Simulation summary

Q: What does GFN1-xTB (tight binding) give for GeSi₂N₄ (Pm, No. 6) (+3% axial strain in the [100] direction)?
A: The volume per atom is 12 Å3/atom.

Q: What does SevenNet-0 (machine-learned potential) give for Mg₂ZnCu₃ (R-3m, No. 166)?
A: The elastic stiffness coefficient c44 is 23.72 GPa.

Task: estimate the PET-OMAD-S (machine-learned potential) result for dhcp Pd (P63/mmc) (remark: without LO-TO splitting).
Answer: highest-frequency Γ mode without LO–TO splitting 229 1/cm

Q: What does PBEsol give for Cs2HgInBr6 (Fm-3m) (at 1.5 GPa)?
A: The volume per atom is 33 Å3/atom.

Task: estimate the RPBE result for Bi-II.
Answer: DOS within ~0.4 eV of E_F 0.615 states/eV per atom

Task: estimate the rSCAN result for Al₃P₂As (P3m1, No. 156).
Answer: orientationally averaged effective hole mass (harmonic average) 0.332 m_e

Task: estimate the PBE0@PBE result for HfZr₂O₆ (C2, No. 5) (uniaxially strained by +2.4% along [100], zero transverse strain) (remark: doubtful: the pseudopotential, basis or grid may have caused an error).
Answer: calculated direct gap E_g,dir 6.929 eV

Q: What does PBE give for HfZrNi₆ (P-6m2, No. 187) (uniaxially strained by +3% along [11-20], zero transverse strain)?
A: The mean NN distance is 2.546 Å, the minimum first-shell distance around Ni is 2.498 Å and the largest Ni–ligand distance in the first coordination shell is 2.936 Å.

Task: estimate the r2SCAN result for Mg₃GaAlO₆ (R3m, No. 160) (+0.5% axial strain in the [0001] direction).
Answer: energy difference ΔE with respect to the unstrained lattice 0.193 meV atom⁻¹ and applied uniaxial stress (σ > 0 for tension) 1.139 GPa

Q: What does HSE06@PBE give for an ultrathin sheet of MoSe₂?
A: The calculated energy gap is 1.9 eV.

Task: estimate the rSCAN result for CoCu₃ (Pmm2, No. 25).
Answer: magnetic moment 0.5 μB per atom

Q: What does PBE give for AgLiTa2O6 (Cmmm) (at 6 GPa)?
A: The a is 7.677 Å, the unit-cell parameter b is 7.724 Å, the unit-cell edge length c is 3.945 Å, the calculated density is 8.131 g/cm3, the mean NN distance is 2.072 Å and the minimum first-shell distance around Ag is 2.456 Å.

When HfO2 (P21/c) is measured, the volume is 11.53 Å³/atom (diffraction).
Q: What does SevenNet-l3i5 (machine-learned potential) give for polar orthorhombic HfO₂ (Pca2₁, No. 29)?
A: The volume per atom is 11 Å3/atom.

Task: estimate the PBEsol result for Ga₃YN₄ (Cm, No. 8).
Answer: orientationally averaged effective hole mass (harmonic average) 1.688 m_e

Task: estimate the PBE result for Sr₆PbSnO₂ (P4/mmm, No. 123).
Answer: calculated energy gap 0.0 eV

Task: estimate the PET-OMat-S (machine-learned potential) result for SiAl₇ (P4/mmm, No. 123).
Answer: enthalpy of formation 0.0 eV/atom

Measurements on NiO (Fm-3m) find a volume of 9.08 Å³/atom (diffraction).
Q: What does PBE give for NiO (R-3m)?
A: The volume per atom is 9 Å3/atom.

Q: What does MACE-MPA-0 (machine-learned potential) give for WCo₃PtNi₃ (P-4m2, No. 115)?
A: The volume per atom is 12 Å3/atom.

Q: What does PW91 give for NbWAl₁₀ (P312, No. 149) (+3% biaxial (0001) strain at constant perpendicular cell length) (remark: doubtful)?
A: The DOS within ~0.4 eV of E_F is 0.311 states/eV per atom.

Task: estimate the PBEsol result for Pr2MgSnO6 (P4/mmm).
Answer: calculated density 6.991 g/cm3, mean NN distance 2.097 Å, a 3.945 Å, unit-cell edge length c 7.951 Å and avg. NN distance at the Pr site (12 neighbors) 2.806 Å

Measurements on Ta (Im-3m) find a shear modulus of 70 GPa, a Young's modulus of 186.33 GPa (293 K), a C11 of 266 GPa (bcc, 298 K), a C12 of 158.2 GPa (0 K, adiabatic), a C44 of 82.6 GPa (cubic, single crystal, 298 K) and a Poisson's ratio of 0.342 (bcc, 298 K).
Q: What does MACE-MPA-0 (machine-learned potential) give for Ta (Im-3m, No. 229)?
A: The Hill-averaged shear modulus G_H is 34.27 GPa, the VRH Young's modulus is 97.33 GPa, the elastic stiffness coefficient c11 is 240.6 GPa, the elastic stiffness coefficient c12 is 183.9 GPa, the elastic stiffness coefficient c44 is 38.95 GPa and the Poisson's ratio ν_H in the Hill approximation is 0.420.

Q: What does LDA give for In₃GaP₃Sb (Pm, No. 6) (+0.5% axial strain in the [010] direction)?
A: The calculated energy gap is 0.0 eV.

Q: What does LDA give for CuO (P63/mmc) (+3% biaxial strain in the (0001) plane, other dimensions held) (remark: doubtful: it relaxed to a cell whose proportions differ from the given one's by over 8%)?
A: The DOS within ~0.4 eV of E_F is 1.039 states/eV per atom, the energy difference ΔE with respect to the unstrained lattice is 30.29 meV atom⁻¹ and the mean biaxial stress (tension positive) is 12.60 GPa.

Measurements on MnPd2 (Pnma) find an ordered moment of 4 μB (orthorhombic, powder, for Mn, sample with 32 at% Mn, neutron diffraction).
Q: What does LDA give for MnPd₂ (Pnma, No. 62)?
A: The DOS within ~0.4 eV of E_F is 0.625 states/eV per atom and the largest on-site spin moment is 3.587 μB.

Task: estimate the PBE result for TiSiC₂ (P3m1, No. 156) (+4.5% axial strain in the [1-100] direction).
Answer: energy difference ΔE with respect to the unstrained lattice 19.67 meV atom⁻¹ and applied uniaxial stress (σ > 0 for tension) 12.01 GPa

Task: estimate the GW (G0W0 from PBE) result for ZrSnO₄ (P-3m1, No. 164) (+1.5% biaxial (0001) strain at constant perpendicular cell length).
Answer: calculated energy gap 3.2 eV

Q: What does PBE+D3(BJ) give for Mo3WS8 (Imm2) (-0.75% uniaxial strain along [001])?
A: The a is 3.155 Å, the unit-cell parameter b is 24.19 Å, the unit-cell edge length c is 5.415 Å, the calculated density is 5.851 g/cm3, the mean NN distance is 2.395 Å and the minimum first-shell distance around S is 2.393 Å.

Experimentally, unstrained LiTaO3 (R3c) has a smallest direct gap of 4.9 eV (298 K).
Q: What does PBEsol give for LiTaO₃ (Cmcm, No. 63) (-3% biaxial (100) strain at constant perpendicular cell length)?
A: The calculated direct gap E_g,dir is 3.738 eV.

Task: estimate the WC result for Zn₃S₂Te (I-4m2, No. 119).
Answer: enthalpy of formation -0.6 eV/atom

Q: What does rVV10 give for TlSe-type InGaSe₂ ((100)-plane biaxial strain: -4.5%)?
A: The volume per atom is 26 Å3/atom.

Q: What does PBEsol give for ZrWTi₂C₄ (R-3m, No. 166)?
A: The a is 3.110 Å, the unit-cell edge length c is 30.53 Å, the calculated density is 8.157 g/cm3, the mean NN distance is 2.182 Å, the minimum first-shell distance around Ti is 2.163 Å and the largest Ti–ligand distance in the first coordination shell is 2.187 Å.

Q: What does PBE+U give for MnTc₂VO₈ (Cmcm, No. 63)?
A: The largest on-site spin moment is 4.400 μB.